Al3 Ga1 in Pm-3m, no. 221
functional: HSE06
calculated electronic band gap: 0.0 eV

Co6 Nb4 Ta3 in R-3m, no. 166
functional: optB86b-vdW
calculated electronic band gap: 0.0 eV

Cd1 Li2 Se3 Si1 Te1 in Cm, no. 8, at 0.5 GPa
functional: r2SCAN0
calculated electronic band gap: 3.3 eV

NaCN (sodium cyanide) in Cc, no. 9, at 0.5 GPa
functional: HSE06
calculated electronic band gap: 6.6 eV

Ag1 Bi2 Cu1 O2 S2 in P-4m2, no. 115
functional: GW (G0W0@r2SCAN)
calculated electronic band gap: 1.1 eV

LiAlSe2 in I-42d
functional: HSE06
calculated electronic band gap: 3.9 eV
experiment: LiAlSe2 (Pna21): band gap 3.6 eV (powder, optical band gap)

Sc2 Se5 Sr2 in Ima2, no. 46
functional: HSE06
calculated electronic band gap: 2.2 eV

S (elemental sulfur) in P3<sub>2</sub>21, no. 154, at 0.5 GPa
functional: HSE06+D3
calculated electronic band gap: 3.3 eV
experiment: S (native sulfur, Fddd) at ambient pressure: band gap 2.6 eV (approximate)